Calculations on a neutral H interstitial in Mg8Rh2Au (P-1) (33-atom cell, from the pure elements) with HSE (remark: doubtful: it includes the strain energy of another functional's geometry) yield a defect formation energy of -0.24 eV.
Calculations on an isolated sheet of HfTaS2Se2 (Cm, monoclinic) (1 ML) with optB88-vdW yield an energy of formation of -1.24 eV per atom.
Calculations on the neutral oxygen interstitial in ScZr7 (Immm, orthorhombic) (24-site supercell, μ_Zr at the Zr-rich limit) with HSE (remark: doubtful: it includes the strain energy of another functional's geometry) yield a defect formation energy of -5.73 eV.
With GGA-PBEsol, we obtain for HfTiGe (P-62m, hexagonal) a density of states within about 0.2 eV of the Fermi level of 0.522 states/eV per atom, a shear modulus (Hill average) of 88.17 GPa, a Young's modulus (Hill average) of 220.4 GPa, an elastic constant C11 of 266.3 GPa, an elastic constant C12 of 80.50 GPa and an elastic constant C13 of 107.7 GPa.
With GGA-PBEsol, we obtain for CuGa2AsSe2 (Cmc21) a bulk modulus of 63 GPa.
With v2-sregTM, we obtain for ErTiGe (P4/nmm, tetragonal) a density of states within about 0.2 eV of the Fermi level of 2.260 states/eV per atom, a spin polarisation near the Fermi level of -70.65 % and a largest spin moment on one atom of 2.672 μB. Measurements on ErTiGe (P4/nmm) find an ordered moment of 8.6 μB (for Er, 2 K, neutron powder diffraction).
Calculations on a (001)-oriented film of Sc2N (thickness ≈ 7 Å, Ti substituted for the outermost Sc) with r²SCAN yield a density of states within about 0.2 eV of the Fermi level of 0.514 states/eV per atom, a spin polarisation near the Fermi level of 13.35 % and a largest spin moment on one atom of 1.212 μB.
With r2SCAN+D3(BJ), we obtain for a neutral tellurium interstitial in TiMo3S6Te2 (P1, triclinic) (pure-element reservoirs, 24-atom supercell) (remark: doubtful: the cells may differ in a second way, such as a distortion that only some of them made, so their differences needn't come from the stated change) a defect formation energy of 3.04 eV.
With GGA-PBEsol, we obtain for the (110) surface of La6Co2N (C2/m) (3.7 Å film) a density of states within about 0.2 eV of the Fermi level of 1.105 states/eV per atom.
Calculations on a neutral tantalum antisite on the vanadium site in Ta2V3W (R-3m, rhombohedral) (pure-element reservoirs, 24-atom supercell) with GGA-PBEsol yield a defect formation energy of 0.57 eV.
With MN12-L, we obtain for a neutral tantalum antisite on the tungsten site in Ta2WCN2 (P3m1, trigonal) (24-atom supercell) a density of states within about 0.4 eV of the Fermi level of 0.194 states/eV per atom.
With SG4, we obtain for selenium substituting for phosphorus (site 1 of 2) in La5P4S (C2/m, monoclinic) (1/12 substitution) a density of states within about 0.4 eV of the Fermi level of 0.283 states/eV per atom.